Task: estimate the LDA result for NaCuNb2O6 (sodium copper niobium oxide) (R3).
Answer: E_form -2.64 eV per atom

Q: What does PET-OMat-S (machine-learned potential) give for the Fe-Pt-Ni compound Fe2PtNi5 (Pmm2) (under uniaxial strain of +2% in the [001] direction)?
A: The E(ε) − E(0) is 2.232 meV/atom and the uniaxial tensile stress (negative in compression) is 3.119 GPa.

Task: estimate the LDA result for Sr2MgIrO6 (Fm-3m).
Answer: electronic DOS in a window of about ±0.2 eV centered on the Fermi energy 0.618 states/eV per atom

Task: estimate the PBEsol result for Mg3ZnSe4 (magnesium zinc selenide) (Cmmm).
Answer: atomic volume 19.7 A^3/atom

Q: What does PBEsol give for the Hf-Mn-Sn compound HfMn6Sn6 (P6/mmm) (+1.5% axial strain along [0001] at fixed cross-section)?
A: The electronic DOS in a window of about ±0.4 eV centered on the Fermi energy is 0.553 states/eV per atom, the spin polarization P close to the Fermi level is -3.02 %, the largest local spin magnetic moment μ_spin is 2.292 Bohr magnetons, the E(ε) − E(0) is 2.845 meV/atom and the uniaxial tensile stress (negative in compression) is 3.861 GPa.
In the lab, unstrained HfMn6Sn6 (P6/mmm) shows an ordered moment of 2.18 μB (for Mn, at 2 K, by neutron diffraction).

Task: estimate the LDA result for CdPbSTe (R3m).
Answer: wavenumber of the lowest-lying optical phonon at the Brillouin zone centre (negative if imaginary) 70.17 cm-1

Q: What does r²SCAN give for Pt6GaPb (P4/mmm) (+1.5% biaxial strain in the (100) plane)?
A: The c lattice constant is 8.144 angstrom, the ρ_calc is 18.48 g cm⁻³, the average nearest-neighbour interatomic distance is 2.749 angstrom, the d_min(Pb–first shell) is 2.827 angstrom, the maximum distance from Pb to its first-shell neighbors is 2.965 angstrom and the lattice strain perpendicular to the (100) planes is -2.003 %.

Q: What does PBEsol give for AgCu2Al3O6 (silver copper aluminum oxide) (C2/m) (-1.5% (001) biaxial strain)?
A: The maximum distance from Al to its first-shell neighbors is 1.959 angstrom and the lattice strain perpendicular to the (001) planes is 1.668 %.

Task: estimate the PBEsol result for Hf7ZrN8 (hafnium zirconium nitride) (P-6m2) (-2% (10-10) biaxial strain).
Answer: atomic volume 11.1 A^3/atom

Q: What does LDA give for WMoTe4 (tungsten molybdenum telluride) (Pmma) (remark: doubtful: it includes the strain energy of another functional's geometry)?
A: The E_form is -0.19 eV per atom.

Q: What does PBE give for ScBAs2 (Cm) (-3% (001) biaxial strain)?
A: The cell length a is 14.95 angstrom, the b is 3.343 angstrom, the c lattice constant is 8.438 angstrom, the ρ_calc is 5.061 g cm⁻³, the average nearest-neighbour interatomic distance is 2.220 angstrom and the d_min(Sc–first shell) is 2.496 angstrom.

Q: What does PBE give for Cd2Hg2ZnTe5 (cadmium mercury zinc telluride) (R3m) ((0001) biaxial strain, ε_∥ = +1.5%, ε_⊥ = 0)?
A: The E(ε) − E(0) is 3.621 meV/atom and the mean in-plane normal stress in the tension-positive convention is 1.166 GPa.

Q: What does r²SCAN give for the Ir-Fe-Ni compound IrFe2Ni (P3m1)?
A: The electronic DOS in a window of about ±0.2 eV centered on the Fermi energy is 1.176 states/eV per atom, the spin polarization P close to the Fermi level is -50.59 % and the largest local spin magnetic moment μ_spin is 2.997 Bohr magnetons.

Q: What does PBE+D3(BJ)+U give for MgCdZn2S4 (magnesium cadmium zinc sulfide) (P3m1)?
A: The hole effective mass m_h* harmonically averaged over directions is 0.603 mₑ.

Task: estimate the r²SCAN result for CoBi2GeO6 (R3) (-2.25% biaxial strain in the (0001) plane).
Answer: magnetization M 0.30 μB per atom

Task: estimate the PBE result for cubic CsCdCl3 (Pm-3m).
Answer: average electronic part of the relative permittivity 3.485, mean long-wavelength refractive index 1.867 and optical birefringence (extraordinary minus ordinary) 0.000
Measurements on CsCdCl3 (P63/mmc) find a refractive index of 1.75 (at 589 nm, along c, grain immersion in white light).

Task: estimate the PET-MAD-S 1.6+D3(BJ) (machine-learned potential) result for HfSiO4 (P21/c).
Answer: atomic volume 9.9 A^3/atom
When HfSiO4 (I41/amd) is measured, the volume is 10.73 Å³/atom (diffraction).

Q: What does PBEsol give for O3-NaFeO2 (remark: not the ground state)?
A: The E_form is -1.41 eV per atom.
Experiment gives it a formation enthalpy of -698 kJ/mol (trigonal, 298 K).

Task: estimate the PBE result for WMoO6 (tungsten molybdenum oxide) (P4mm).
Answer: atomic volume 14.5 A^3/atom

Q: What does MACE-MPA-0 (machine-learned potential) give for InBiC3N6 (R3c)?
A: The atomic volume is 16.0 A^3/atom.

Task: estimate the PBE result for MgCo6Ge3Si3 (P-6m2).
Answer: atomic volume 12.6 A^3/atom

Task: estimate the HSE06@PBE result for Na3SbS3 (R3c) (under an applied pressure of 4 GPa) (remark: doubtful: the step to a band edge, which was taken from another method's bands, may not hold here).
Answer: calculated direct band gap 3.426 eV

Q: What does PBE give for InGa3N4 (indium gallium nitride) (Pm) (under uniaxial strain of -2% in the [010] direction)?
A: The calculated direct band gap is 0.763 eV.
In the lab, In0.25Ga0.75N (alloy, wurtzite, P63mc) shows a band gap of 2.71 eV (film, spectroscopic ellipsometry).

Task: estimate the PBEsol result for α-NiS (under uniaxial strain of +1% in the [1-100] direction).
Answer: electronic DOS in a window of about ±0.2 eV centered on the Fermi energy 0.620 states/eV per atom, E(ε) − E(0) 0.281 meV/atom and uniaxial tensile stress (negative in compression) 0.791 GPa